Task: estimate the r2SCAN+rVV10 result for an α-W (100)/orthorhombic Ni2Si (100) stack, coincidence cell 2.
Answer: work of separation 5.54 J/m², shortest distance across 2.39 Å and contact potential -0.407 eV

Task: estimate the PBEsol result for SrCo2O4 (Pnma, No. 62).
Answer: bulk modulus 195 GPa

Q: What does r2SCAN+rVV10 with HSE06 band edges give for Pnma MoO3(100) on Fm-3m PbSe(110)?
A: The valence offset (film less substrate) is -2.70 eV and the conduction offset (film less substrate) is 0.192 eV.

Task: estimate the r2SCAN result for La2ZrO5 (Pnma, No. 62).
Answer: density 5.95 g/cm³, energy above competing phases 20 meV/atom and cohesive energy 7.21 eV/atom

Q: What does r2SCAN+rVV10 with HSE06 band edges give for P42/mnm TiO2(100) on C2/m Zn2V2O7(110), fit 2?
A: The valence offset (film less substrate) is 0.101 eV and the conduction offset (film less substrate) is 0.0243 eV.

Q: What does r2SCAN+rVV10 give for a rhombohedral LaAlO3 (01-12)/normal spinel MgIn2S4 (100) stack?
A: The shortest distance across is 1.93 Å.

Q: What does r2SCAN+rVV10 with HSE06 band edges give for the monoclinic Sc2Si2O7 (010)/thortveitite-type In2Si2O7 (010) heterointerface, coincidence cell 2?
A: The valence offset (film less substrate) is -0.0282 eV and the conduction offset (film less substrate) is 1.58 eV.

Q: What does r2SCAN+rVV10 with HSE06 band edges give for the SiO2 (100) [P41212]/Nowotny–Juza LiZnN (110) heterointerface?
A: The valence offset (film less substrate) is -3.98 eV and the conduction offset (film less substrate) is 1.68 eV.

Task: estimate the r2SCAN+rVV10 result for an ε-Ni3N (10-11)/cubic CuI (110) stack.
Answer: shortest distance across 2.38 Å and interface dipole -0.0455 eV

Q: What does r2SCAN+rVV10 with HSE06 band edges give for the trigonal SiO2 (10-10)/tetragonal Ca3BN3 (110) heterointerface?
A: The valence offset (film less substrate) is -4.96 eV and the conduction offset (film less substrate) is 1.61 eV.

Q: What does r2SCAN give for the (112) surface of ErPt6Ga (P4/mmm)?
A: The surface energy is 1.66 J/m2.

Q: What does r2SCAN+rVV10 with HSE06 band edges give for Fm-3m TaC(100) on Pm-3m BaSnO3(100) (remark: this method failed a lab check: a barrier's change between two metals on one substrate)?
A: The electron barrier is -0.727 eV and the hole barrier is 3.31 eV.

Q: What does r2SCAN+rVV10 give for a cubic KCl (100)/rhombohedral Ca2PI (10-14) stack?
A: The work of separation is 0.578 J/m², the shortest distance across is 2.88 Å and the interface dipole is -1.53 eV.

Task: estimate the r2SCAN+rVV10 result for a face-centered cubic Ag (111)/hexagonal WB2 (10-12) stack.
Answer: work of separation 2.33 J/m², shortest distance across 2.24 Å and contact potential -0.307 eV

Q: What does r2SCAN+rVV10 with HSE06 band edges give for the orthorhombic LaGaO3 (100)/orthorhombic perovskite LaCrO3 (100) heterointerface?
A: The valence offset (film less substrate) is -0.907 eV and the conduction offset (film less substrate) is 0.191 eV.

Q: What does r2SCAN+rVV10 with HSE06 band edges give for the rhombohedral Sb2Te2Se (0001)/rhombohedral RbSmSe2 (0001) heterointerface (remark: 4f levels left out)?
A: The valence offset (film less substrate) is -0.382 eV and the conduction offset (film less substrate) is -2.69 eV.

Q: What does r2SCAN+rVV10 give for a cubic VN (100)/cubic BaZrO3 (100) stack, coincidence cell 4?
A: The shortest distance across is 2.19 Å and the interface dipole is 0.464 eV.

Task: estimate the r2SCAN result for HfRuRh2In2 (P3m1, No. 156).
Answer: bulk modulus 188 GPa

Task: estimate the r2SCAN result for tetragonal zirconium trialuminide.
Answer: volume 17.2 Å³/atom
In the lab, it shows a volume of 17.26 Å³/atom (diffraction).

Q: What does r2SCAN+rVV10 with HSE06 band edges give for the cubic NaBr (100)/trigonal CaMg2Sb2 (0001) heterointerface?
A: The valence offset (film less substrate) is -3.97 eV and the conduction offset (film less substrate) is 0.197 eV.

Task: estimate the r2SCAN+rVV10 with HSE06 band edges result for the cubic CaSe (100)/cubic CaS (100) heterointerface.
Answer: valence offset (film less substrate) 0.897 eV and conduction offset (film less substrate) 0.348 eV

Q: What does r2SCAN+rVV10 give for a tetragonal Pt3Ge (112)/orthorhombic YFeO3 (001) stack?
A: The shortest distance across is 1.86 Å and the interface dipole is 0.703 eV.

Task: estimate the HSE06 result for magnesium fluoroborate (Mg(BF4)2) (P4/nnc, No. 126).
Answer: computed least direct gap 10.43 eV

Task: estimate the r2SCAN+rVV10 result for a trigonal MgO2H2 (0001)/SiC (110) [F-43m] stack, coincidence cell 3.
Answer: work of separation 0.693 J/m², shortest distance across 1.78 Å and interface dipole -2.61 eV